According to PBEsol, an ordered NiGe0.5Si0.5(0 1 0) slab (P21/m) (t_film = 5.1 Å) has a work function of 4.6 eV.

According to PBEsol, the (010) surface of Ta2O5 (Cmmm) (19.5 Å film) has a γ_surf of 0.7 J/m².

At the PBE level, a EuGe2(11-20) slab (P6/mmm) (t_film = 8.8 Å) shows an average nearest-neighbor distance ⟨dNN⟩ of 2.756 Å, a z_max − z_min of the slab's atomic positions of 6.639 Å and a closest atom–atom distance of 2.519 Å.

According to LAK, ScSbSe2Te (R3m) has a calculated smallest valence-to-conduction band gap at the same k-point of 0.786 eV.

At the HSE06@PBE level, a t-HfO2(1 0 0) slab (t_film = 5.3 Å) shows a calculated smallest valence-to-conduction band gap at the same k-point of 4.248 eV. In experiments on bulk HfO2 (monoclinic, P21/c), the smallest direct gap is 5.61 eV (powder, 300 K, diffuse reflectance).

At the PET-OMat-S (machine-learned potential) level, neutral interstitial N (N_i) in NbW2CN2 (C2) (24-atom simulation cell, with respect to the elemental phases) shows a formation energy of 3.9 eV.

According to PBEsol, Sb on the Zn site (Sb_Zn) (site 1 of 4) in MgBeZn4Se6 (P3m1) (substitution level 1/12) has an a of 3.960 Å, a c lattice constant of 19.91 Å, an average nearest-neighbor distance at the 4-coordinate dopant site of 2.816 Å and a relative variation of the volume per atom of 2.003 %.

At the PBE+D3(BJ) level, Bi4AsTeSe3Br (Cm) shows an average distance from Te to its 3 nearest neighbors of 3.000 Å and an average distance from Se to its 3 nearest neighbors of 2.901 Å.

According to PBE, a Ga3Al2P3As2(1 0 0) slab (Imm2) (t_film = 7.8 Å) (remark: doubtful: it includes the strain energy of another functional's geometry) has a γ_surf of 0.7 J/m².

At the LDA level, baddeleyite-type TiO2 (P21/c) (remark: doubtful: it includes the strain energy of another functional's geometry) shows a ΔHf of -3.4 eV atom⁻¹. In the lab, TiO2 (phase not stated) shows a formation enthalpy of -939.7 kJ/mol (298.15 K).

According to PBEsol, a neutral In monovacancy (V_In) in ordered In0.5Al0.5N (P3m1) (36-atom simulation cell, with respect to the elemental phases) has a formation energy of 6.1 eV.

According to SCAN, LiScTaS4 (P2/m) has an average DOS within approximately ±0.4 eV of the Fermi level of 0.255 states/eV per atom.

According to PBE+D3(BJ), an ordered Al0.75Ga0.25P(0 1 0) slab (Cm) (t_film = 7.7 Å) has a conduction band minimum below the vacuum level of 3.8 eV.

At the rev-vdW-DF2 level, a two-dimensional crystal of SnPtS2Se2 (P2/m) (1L) shows a hole conductivity effective mass (directional harmonic mean) of 0.513 m₀.

According to PBEsol, the (010) surface of Ca2AgGa (Amm2) (6.1 Å film) has a calculated E_gap of 0.0 eV.

At the PBEsol level, KNa2CoF6 (Fm-3m) (remark: doubtful: the cell and its end members may not have kept one structure) shows a ΔE_mix vs. Fm-3m K3CoF6 and Fm-3m Na3CoF6 of 111.7 meV atom⁻¹.

At the PBE level, FePt2Ag (C2/m) shows an average DOS within approximately ±0.4 eV of the Fermi level of 0.797 states/eV per atom, a spin polarization near the Fermi level of -55.86 % and a maximum spin magnetic moment on a single atom of 3.248 μB.

At the PW91 level, B substituting for C in Zr2CSn MAX phase (P63/mmc) (1 in 8) (remark: doubtful: it includes the strain energy of another functional's geometry) shows a substitution energy E_sub of 0.7 eV.

According to optB88-vdW, orthorhombic WTe2 has an average DOS within approximately ±0.4 eV of the Fermi level of 0.271 states/eV per atom.

According to r²SCAN, the neutral H interstitial (H_i) in ordered In0.2Ga0.8Sb (Cm) (30-atom simulation cell) (remark: doubtful) has a net spin magnetic moment per cell of 0.500 μB and a maximum spin magnetic moment on a single atom of 0.091 μB.

At the rVV10 level, the (010) surface of IrPd2NiGe2 (P21/m) (5.7 Å film) (remark: doubtful: it includes the strain energy of another functional's geometry) shows a γ_surf of 1.6 J/m².

According to r²SCAN, KSnP (P63mc) has an a of 4.006 Å and a c lattice constant of 12.78 Å.

At the r²SCAN level, ordered Si0.5Ge0.25Sn0.25 (P-4m2) shows an a of 4.082 Å and a c lattice constant of 5.800 Å.

At the PBE level, Pb10S8TeSe (P-1) shows a density of 7.462 g/cm^3, an average nearest-neighbor distance ⟨dNN⟩ of 2.990 Å, an a of 7.451 Å, a b of 8.603 Å, a c lattice constant of 9.645 Å and an average distance from Se to its 6 nearest neighbors of 3.099 Å.

According to PBEsol, the (11-20) surface of InGaSb2 (P3m1) (6.7 Å film) has a conduction band minimum below the vacuum level of 4.5 eV.

At the PBE+D3(BJ) level, a two-dimensional crystal of W3MoS6Se2 (Cm) (2 ML) shows an average nearest-neighbor distance ⟨dNN⟩ of 2.425 Å, a separation of the outermost nuclei along the surface normal of 9.485 Å and an average interlayer spacing of 6.181 Å.

At the PBE+D3(BJ) level, a two-dimensional crystal of TlGa3Ge4Te4 (Cm) (2 ML) shows an average nearest-neighbor distance ⟨dNN⟩ of 2.548 Å, a separation of the outermost nuclei along the surface normal of 20.30 Å and an average interlayer spacing of 11.69 Å.

According to PBE, Ni on the Si site (Ni_Si) (site 1 of 2) in ordered Ba0.5Sr0.5Si2 (P-3m1) (substitution level 1/16) has a substitution energy E_sub of -0.9 eV.

According to r²SCAN, ordered Ga0.25Al0.75Sb (Pm) has a ΔHf of -0.2 eV atom⁻¹.

At the LAK level, N on the O site (N_O) (site 2 of 6) in ordered Mg0.5Zn0.5O (P3m1) (doped with 4.17% nitrogen) shows a net spin magnetic moment per cell of 1 μB and a maximum spin magnetic moment on a single atom of 0.416 μB.

At the r²SCAN level, the (010) surface of orthorhombic NiGe (Pnma) (5.2 Å film) shows a work function of 4.6 eV.

At the PBE0@PBE level, SnPtS4 (Imma) shows a calculated E_gap of 2.3 eV.